First-principles data

In experiments on TiO2 (P42/mnm) at ambient pressure, the volume is 10.39 Å³/atom (diffraction). titanium(IV) oxide-B (at p = 6 GPa) was studied in Buckingham (force field), where its V/N equals 12 Å³/atom.
Within GFN1-xTB (tight binding), Ag3CuI4 (space group P-43m) (+2.4% biaxial strain in the (110) plane) is found to have a CBM effective mass of 0.32 m_0.
Measurements on LiLa2RuO6 (P21/c) find an ordered moment of 2.2 μB (powder, for Ru, neutron diffraction). Within vdW-DF2, double perovskite LiLa<sub>2</sub>RuO<sub>6</sub> is found to have a highest spin moment of any atom of 1.807 μB.
When Au2PbP2 (Cmcm) is measured, the volume is 20.64 Å³/atom (diffraction). Au<sub>2</sub>PbP<sub>2</sub> (space group Cmcm) was studied in PBEsol, where its V/N equals 21 Å³/atom.